Computed values

cubic ordered Cs0.25K0.75Br (space group Pm-3m, no. 221)
functional: PET-OMAD-S (machine-learned potential)
formation enthalpy: -1.83 eV/atom

trigonal CaBe2P2 (space group P-3m1, no. 164)
functional: optB88-vdW
formation enthalpy: -0.86 eV/atom

half-Heusler TaFeSb
functional: GW (G0W0@PBEsol)
calculated minimum direct band gap: 1.167 eV

AlZrC2 (space group R-3m)
functional: DFT (PBEsol)
room-temperature resistivity: 19.4 μΩ·cm

CsCl-type MgAg, +3% biaxial strain parallel to (001)
functional: DFT (LDA)
remark: doubtful: the k-mesh, or the interpolation on it, may be too coarse; without LO-TO splitting
ω_max(Γ): 215 cm-1

MgGeN2 (space group R-3m)
functional: GLLB-SC
calculated minimum direct band gap: 4.618 eV
experiment: MgGeN2 (Pna21): band gap = 4.28 eV (film, optical transmittance)

ZrPtGe (space group F-43m)
functional: WC
orientationally averaged effective hole mass (harmonic average): 0.404 m0

Cr (space group Im-3m)
functional: DFT (PBE)
c44: 98.77 GPa
Poisson's ratio (Voigt–Reuss–Hill average): 0.293
vL (polycrystal): 7.544 km s⁻¹
isotropic aggregate VS: 4.085 km s⁻¹
elastic Debye temperature θD: 600.6 K
experiment: C44 = 100.8 GPa (single crystal, 300 K), Poisson's ratio = 0.21 (293 K), longitudinal speed of sound = 6850 m/s (A2 (bcc), 323 K), transverse speed of sound = 4.03 km/s (isotropic), Debye temperature = 630 K (bcc)

tetragonal Cd2HgSSe2 (space group I-4m2, no. 119)
functional: Stillinger-Weber (force field)
modulus of rigidity (Hill average): 29.19 GPa
Hill Young's modulus EH: 74.47 GPa
c11: 97.02 GPa
c12: 28.97 GPa
c13: 39.72 GPa
c33: 86.97 GPa

rhombohedral NaNCO (space group R3m, no. 160), +1.2% biaxial strain parallel to (0001)
functional: DFT (r2SCAN)
volume per atom: 14.1 Å^3/atom
experiment: unstrained NaNCO (R3m): volume = 13.93 Å³/atom (diffraction)

trigonal ordered Mg0.5Cd0.5Se (space group P3m1, no. 156)
functional: DFT (PBEsol)
compression modulus: 50 GPa

zinc-blende BP (space group F-43m), -1.5% biaxial strain in the (001) plane
functional: PBE0
calculated bandgap: 2.61 eV
experiment: unstrained BP (F-43m): band gap = 2.02 eV